Crystal & Space group & measured & Theory & Remark & Result \\
\hline
CuCo₂MnN & #123 & - & DFT-PBEsol & - & elastic constant C13 123.9 GPa; elastic constant C33 305.8 GPa; elastic constant C44 78.72 GPa; largest spin moment on one atom 2.115 μB; Poisson's ratio (Hill average) 0.303; longitudinal speed of sound in a polycrystal 6.340 km/s \\
HfCaN₂ & #129 & - & hybrid DFT (HSE06) & - & elastic constant C13 91.92 GPa; elastic constant C33 205.5 GPa; elastic constant C44 42.10 GPa; Poisson's ratio (Hill average) 0.371 \\
scandium oxysulfide (Sc₂O₂S) & #164 & - & DFT (r2SCAN) & - & elastic constant C13 98.02 GPa; elastic constant C33 251.9 GPa; elastic constant C44 96.29 GPa; Poisson's ratio (Hill average) 0.273; longitudinal speed of sound in a polycrystal 8.257 km/s; transverse speed of sound in a polycrystal 4.612 km/s \\
ruthenium (Ru) & - & C13 168.2 GPa (hcp, single crystal, 298 K), C33 640.5 GPa, C44 181 GPa, Poisson's ratio 0.25 (hcp), longitudinal speed of sound 6534 m/s, or 6.534 km/s (hcp), transverse speed of sound 3740 m/s, or 3.74 km/s (hcp) & DFT-PBEsol & - & elastic constant C13 190.2 GPa; elastic constant C33 719.3 GPa; elastic constant C44 209.8 GPa; Poisson's ratio (Hill average) 0.239; longitudinal speed of sound in a polycrystal 7.143 km/s; transverse speed of sound in a polycrystal 4.184 km/s \\
Al₃InAs₂Sb₂ & #160 & - & DFT-PBEsol & - & elastic constant C13 31.64 GPa; elastic constant C33 111.4 GPa; elastic constant C44 26.27 GPa; Poisson's ratio (Hill average) 0.277; Vickers hardness (empirical estimate) 4.543 GPa; longitudinal speed of sound in a polycrystal 4.664 km/s \\
La₂SrS₂H₄ & #139 & - & SOGGA & - & elastic constant C13 39.40 GPa; elastic constant C33 87.53 GPa; elastic constant C44 44.22 GPa; Poisson's ratio (Hill average) 0.229; longitudinal speed of sound in a polycrystal 5.180 km/s; transverse speed of sound in a polycrystal 3.072 km/s \\
Al2CO & P-4m2 & - & DFT (r2SCAN) & - & elastic constant C13 126.6 GPa; elastic constant C33 179.9 GPa; elastic constant C44 148.5 GPa; Poisson's ratio (Hill average) 0.238; longitudinal speed of sound in a polycrystal 9.954 km/s; transverse speed of sound in a polycrystal 5.834 km/s \\
Sn₃AsO₄F₃ & #146 & - & DFT-PBEsol & - & elastic constant C13 4.93 GPa; elastic constant C33 47.96 GPa; elastic constant C44 14.23 GPa; Poisson's ratio (Hill average) 0.151; longitudinal speed of sound in a polycrystal 2.430 km/s; transverse speed of sound in a polycrystal 1.558 km/s \\
AgZnAsS4 & I-4 & - & DFT-PBEsol & - & elastic constant C13 29.52 GPa; elastic constant C33 57.06 GPa; elastic constant C44 29.40 GPa; Poisson's ratio (Hill average) 0.255; longitudinal speed of sound in a polycrystal 4.013 km/s; transverse speed of sound in a polycrystal 2.303 km/s \\
Pd₈MoCr & #83 & - & DFT-PBEsol & not the ground state & elastic constant C13 172.7 GPa; elastic constant C33 273.9 GPa; elastic constant C44 116.2 GPa; largest spin moment on one atom 2.759 μB; Poisson's ratio (Hill average) 0.322; longitudinal speed of sound in a polycrystal 5.239 km/s \\
AlGaInP₃ & #186 & - & DFT-PBEsol & - & elastic constant C13 39.72 GPa; elastic constant C33 164.2 GPa; elastic constant C44 32.90 GPa; Poisson's ratio (Hill average) 0.277; Vickers hardness (empirical estimate) 6.149 GPa; longitudinal speed of sound in a polycrystal 5.862 km/s \\
HfNb2V3N6 & P312 & - & DFT-PBEsol & - & elastic constant C13 187.1 GPa; elastic constant C33 730.0 GPa; elastic constant C44 241.0 GPa; largest spin moment on one atom 0.508 μB; Poisson's ratio (Hill average) 0.237; longitudinal speed of sound in a polycrystal 8.167 km/s \\
GaPdSrBa & #160 & - & hybrid DFT (HSE06) & - & elastic constant C13 8.87 GPa; elastic constant C33 19.82 GPa; elastic constant C44 2.84 GPa; Poisson's ratio (Hill average) 0.401; longitudinal speed of sound in a polycrystal 2.292 km/s; transverse speed of sound in a polycrystal 0.930 km/s \\
Cd5ZnSSe5 & R3 & - & DFT-PBEsol & - & elastic constant C13 38.67 GPa; elastic constant C33 88.55 GPa; elastic constant C44 14.52 GPa; Poisson's ratio (Hill average) 0.360; longitudinal speed of sound in a polycrystal 3.753 km/s; transverse speed of sound in a polycrystal 1.755 km/s \\
PbScIO₆ & #149 & - & DFT-PBEsol & - & elastic constant C13 55.06 GPa; elastic constant C33 96.85 GPa; elastic constant C44 37.30 GPa; Poisson's ratio (Hill average) 0.322; longitudinal speed of sound in a polycrystal 4.854 km/s; transverse speed of sound in a polycrystal 2.489 km/s \\
Al₃P₂As & #119 & - & DFT (LDA) & - & elastic constant C13 62.36 GPa; elastic constant C33 126.0 GPa; elastic constant C44 60.70 GPa; Poisson's ratio (Hill average) 0.264; Vickers hardness (empirical estimate) 7.104 GPa; longitudinal speed of sound in a polycrystal 7.101 km/s \\
PtLa₂Te & #166 & - & rev-vdW-DF2 & - & elastic constant C13 48.28 GPa; elastic constant C33 106.3 GPa; elastic constant C44 29.88 GPa; Poisson's ratio (Hill average) 0.312; longitudinal speed of sound in a polycrystal 3.523 km/s; transverse speed of sound in a polycrystal 1.840 km/s \\
IrAgS₂ & #164 & - & rev-vdW-DF2 & - & elastic constant C13 83.75 GPa; elastic constant C33 118.0 GPa; elastic constant C44 1.86 GPa; Poisson's ratio (Hill average) 0.437 \\
magnesium indium telluride (MgIn₂Te₄) & #111 & - & DFT-PBEsol & - & elastic constant C13 20.00 GPa; elastic constant C33 33.10 GPa; elastic constant C44 17.61 GPa; Poisson's ratio (Hill average) 0.286; longitudinal speed of sound in a polycrystal 2.934 km/s; transverse speed of sound in a polycrystal 1.607 km/s \\
TlAcSe₂ & #166 & - & DFT-PBEsol & - & elastic constant C13 28.17 GPa; elastic constant C33 48.39 GPa; elastic constant C44 24.17 GPa; Poisson's ratio (Hill average) 0.286; longitudinal speed of sound in a polycrystal 2.913 km/s; transverse speed of sound in a polycrystal 1.595 km/s \\
CuAl2AsS2 & I-4m2 & - & DFT-PBEsol & - & elastic constant C13 65.51 GPa; elastic constant C33 111.1 GPa; elastic constant C44 45.49 GPa; Poisson's ratio (Hill average) 0.311; longitudinal speed of sound in a polycrystal 5.995 km/s; transverse speed of sound in a polycrystal 3.142 km/s \\
NiVEuAs₂ & #119 & - & DFT-PBEsol & - & elastic constant C13 63.87 GPa; elastic constant C33 82.40 GPa; elastic constant C44 40.64 GPa; largest spin moment on one atom 6.798 μB; Poisson's ratio (Hill average) 0.295; longitudinal speed of sound in a polycrystal 4.127 km/s \\
Mg2SnGeP4 & I-4 & - & DFT-PBEsol & - & elastic constant C13 53.64 GPa; elastic constant C33 80.14 GPa; elastic constant C44 40.08 GPa; Poisson's ratio (Hill average) 0.310; longitudinal speed of sound in a polycrystal 5.607 km/s; transverse speed of sound in a polycrystal 2.943 km/s \\
NbIrZn & P-6m2 & - & DFT-PBEsol & - & elastic constant C13 108.8 GPa; elastic constant C33 422.7 GPa; elastic constant C44 30.98 GPa; Drude plasma energy (mean over directions) 5.580 eV; Drude plasma energy (in the basal plane) 5.271 eV; Drude plasma energy (along c) 6.151 eV \\
Mg₂TaHf & #123 & - & DFT-PBEsol & - & elastic constant C13 67.80 GPa; elastic constant C33 113.9 GPa; elastic constant C44 74.08 GPa; Drude plasma energy (mean over directions) 4.738 eV; Drude plasma energy (in the basal plane) 5.185 eV; Drude plasma energy (along c) 3.686 eV \\
YHCl2 & P63/mmc & - & rVV10 & - & elastic constant C13 10.00 GPa; elastic constant C33 33.23 GPa; elastic constant C44 8.17 GPa; Poisson's ratio (Hill average) 0.251 \\
GaIn₂Hf & #119 & - & hybrid DFT (HSE06) & - & elastic constant C13 49.88 GPa; elastic constant C33 156.5 GPa; elastic constant C44 48.87 GPa; Poisson's ratio (Hill average) 0.266; longitudinal speed of sound in a polycrystal 4.040 km/s; transverse speed of sound in a polycrystal 2.280 km/s \\
ZrHfC & #156 & - & DFT-PBEsol & - & elastic constant C13 56.69 GPa; elastic constant C33 242.5 GPa; elastic constant C44 25.98 GPa; Drude plasma energy (mean over directions) 3.431 eV; Drude plasma energy (in the basal plane) 3.876 eV; Drude plasma energy (along c) 2.299 eV \\
Al2SnS & I-42d & - & DFT-PBEsol & - & elastic constant C13 43.53 GPa; elastic constant C33 81.15 GPa; elastic constant C44 33.07 GPa; Poisson's ratio (Hill average) 0.305; longitudinal speed of sound in a polycrystal 5.060 km/s; transverse speed of sound in a polycrystal 2.679 km/s \\
Pt₂RhSc & #123 & - & DFT-PBEsol & - & elastic constant C13 166.7 GPa; elastic constant C33 336.1 GPa; elastic constant C44 144.5 GPa; Poisson's ratio (Hill average) 0.279; longitudinal speed of sound in a polycrystal 5.058 km/s; transverse speed of sound in a polycrystal 2.803 km/s \\
Mg3Cd2ZnSe6 & P3m1 & - & DFT-PBEsol & - & elastic constant C13 36.29 GPa; elastic constant C33 82.52 GPa; elastic constant C44 13.80 GPa; Poisson's ratio (Hill average) 0.359; longitudinal speed of sound in a polycrystal 4.032 km/s; transverse speed of sound in a polycrystal 1.893 km/s \\
CuGeAsSe & #160 & - & DFT-PBEsol & - & elastic constant C13 43.34 GPa; elastic constant C33 134.6 GPa; elastic constant C44 28.40 GPa; Poisson's ratio (Hill average) 0.328; longitudinal speed of sound in a polycrystal 4.420 km/s; transverse speed of sound in a polycrystal 2.238 km/s \\